Formula & Symmetry & Case & experiment & Functional & Remark & Result \\
\hline
β-Sn & I4_1/amd & - & band gap 0 eV (a metal, no gap) & optB88-vdW & - & theoretical E_gap 0.00 eV \\
Hf2TaNbSiGe & C2/c & - & - & r2SCAN meta-GGA & - & crystallographic density Dx 11.26 g/cc; mean nearest-neighbour distance 2.737 Å; cell parameter a 5.422 Å; cell length b 14.68 Å; cell parameter along the c axis 5.422 Å; β (conventional cell) 91.10 degrees \\
W3Mo3Al2 & R32 & - & - & HSE06 hybrid DFT & - & theoretical E_gap 0.00 eV \\
tetragonal BaMn2Sn2 & I4/mmm & - & - & HSE06 hybrid DFT & without LO-TO splitting & highest optical phonon frequency at Γ 187 cm-1 \\
In4AlPAs4 & Imm2 & - & - & r2SCAN meta-GGA & - & hole eff. mass (directional harmonic avg.) 0.113 m₀ \\
TaAu & Cmcm & - & - & HSE12s & - & volume per atom 17.4 Å³/atom \\
trigonal GaAsSiSe & P3m1 & - & - & r²SCAN+D3(BJ) & - & volume per atom 23.7 Å³/atom \\
orthorhombic TaAlB & Cmcm & - & - & DFT (PBEsol) & - & volume per atom 12.4 Å³/atom \\
Li2ClI & I-42d & +3% biaxial strain in the (001) plane, other dimensions held & - & PBE0 & - & theoretical E_gap 6.02 eV \\
cubic TaIrCu4 & F-43m & - & - & DFT-LDA & - & volume per atom 12.1 Å³/atom \\
cubic Ba2GaNbO6 & Fm-3m & -3% biaxial strain in the (111) plane & - & DFT (PBEsol) & - & theoretical minimum vertical band gap 3.369 eV \\
monoclinic Cd2HgSeTe2 & Cm & +2.25% shear strain between [001] and [010] & - & Stillinger-Weber (force field) & - & lowest zone-center optical phonon frequency (negative if imaginary) 55.89 cm-1 \\
tetragonal Ni2CuSn & P4/mmm & - & - & DFT (PBEsol) & - & cell parameter a 3.769 Å; cell parameter along the c axis 3.607 Å; crystallographic density Dx 9.713 g/cc; mean nearest-neighbour distance 2.608 Å; mean interatomic distance between nickel and its 12 nearest neighbouring atoms 2.627 Å \\
tetragonal AuGa & I4_1/amd & - & - & DFT (PBEsol) & - & near-Fermi-level density of states (DOS, window half-width ≈ 0.2 eV) 0.427 states/eV per atom; average vF 7.473 10⁵ m/s \\
monoclinic Mn2VO4 & C2/m & on the lattice of Zn2VO4 & - & HSE06 hybrid DFT & - & net magnetic moment μ 1.57 μ_B/atom \\
cubic Sc3WO & Pm-3m & - & - & DFT-LDA & - & isotropic Poisson ratio (VRH) 0.277; longitudinal sound velocity vl (polycrystalline) 5.898 km s⁻¹; vt (polycrystal) 3.277 km s⁻¹; Debye temperature from elastic constants 435.1 K \\
orthorhombic SnS & Pnma & -1.5% biaxial strain in the (001) plane & unstrained SnS (orthorhombic, Pnma): smallest direct gap 1.3 eV (bulk) & HSE06 hybrid DFT & - & theoretical minimum vertical band gap 1.618 eV; strain energy 1.377 meV atom⁻¹; mean in-plane stress σ∥ (positive = tensile) -0.596 GPa \\
TaW2Ru & C2/m & - & - & HISS & - & near-Fermi-level density of states (DOS, window half-width ≈ 0.2 eV) 0.496 states/eV per atom; average vF 5.949 10⁵ m/s \\
ZnSiSO2 & Pmc21 & at 4 GPa & - & r²SCAN+rVV10 & - & lowest zone-center optical phonon frequency (negative if imaginary) 85.74 cm-1 \\
hexagonal Tl3PO4 & P6_3 & - & - & DFT-LDA & doubtful: it includes the strain energy of another functional's geometry & formation energy per atom -1.65 eV per atom \\
hexagonal KGaSn & P6_3/mmc & - & - & r²SCAN+D3(BJ) & - & formation energy per atom -0.28 eV per atom \\
orthorhombic Ti4N3 & Cmmm & - & - & HSE06 hybrid DFT & - & incompressibility 251 GPa \\
monoclinic CaMgHfZrN4 & P2/m & - & - & MS-PBEl & doubtful & CBM effective mass 0.32 m₀ \\
Ba4N2HBr & R-3m & +1.5% biaxial strain in the (0001) plane, other dimensions held & - & r2SCAN meta-GGA & without LO-TO splitting & highest optical phonon frequency at Γ 695 cm-1 \\
tetragonal LiO & P4_2/mnm & at 6 GPa & LiO (P63/mmc) at ambient pressure: highest zone-centre phonon 790 cm⁻¹ (powder, Raman) & DFT-LDA & without LO-TO splitting & highest optical phonon frequency at Γ 909 cm-1 \\
rhombohedral Na2LiRhCl6 & R3 & - & - & optB88-vdW & doubtful: it includes the strain energy of another functional's geometry & formation energy per atom -1.55 eV per atom \\
trigonal TiNbNi2Zn2 & P-3m1 & -2% uniaxial strain along [1-100] & - & optB88-vdW & - & near-Fermi-level density of states (DOS, window half-width ≈ 0.2 eV) 0.458 states/eV per atom \\
Al2PAsO8 & Cmmm & +3.6% shear strain between [001] and [100] & - & mTASK & - & theoretical minimum vertical band gap 3.753 eV \\
tetragonal SrMoO4 & - & - & - & HSE06 hybrid DFT & - & theoretical E_gap 5.22 eV \\
trigonal TaW3CN3 & P3m1 & - & - & DFT-LDA & doubtful: it includes the strain energy of another functional's geometry & formation energy per atom -0.51 eV per atom \\
orthorhombic CdZr3N & Pmmm & - & - & MACE-MPA-0 (machine-learned potential) & - & formation energy per atom -0.80 eV per atom \\
tetragonal ordered YZrGe0.5Si0.5 & P4mm & - & - & SCAN & - & formation energy per atom -0.76 eV per atom \\